{"formula": "GaAs", "sg": "Pnnm", "xc": "DFT (r2SCAN)", "average volume per atom [Å³ per atom]": 23.1, "measured": "GaAs (F-43m): volume = 22.59 Å³/atom (diffraction)"}
{"formula": "cubic RbMgBO3", "sg": "P2_13, no. 198", "xc": "DFT (r2SCAN)", "average volume per atom [Å³ per atom]": 13.9}
{"formula": "orthorhombic Sr3ThAl8", "sg": "Pmma, no. 51", "xc": "DFT (r2SCAN)", "average volume per atom [Å³ per atom]": 24.5}
{"formula": "hexagonal SrNi3Rh3As4", "sg": "P-6m2, no. 187", "xc": "DFT-LDA", "average volume per atom [Å³ per atom]": 14.2}
{"formula": "orthorhombic Si2O(BO3)2", "sg": "Pnn2, no. 34", "xc": "r2SCAN+rVV10", "average volume per atom [Å³ per atom]": 12.3}
{"formula": "orthorhombic PbTiSnO6", "sg": "Pca2_1, no. 29", "xc": "r2SCAN+rVV10", "average volume per atom [Å³ per atom]": 11.7}
{"formula": "tetragonal Tl2CdGeTe4", "sg": "I-42m, no. 121", "xc": "r2SCAN+rVV10", "average volume per atom [Å³ per atom]": 31.8, "measured": "volume = 31.08 Å³/atom (175 K, diffraction)"}
{"formula": "FeNiB2", "sg": "Amm2", "xc": "DFT (r2SCAN)", "average volume per atom [Å³ per atom]": 8.0}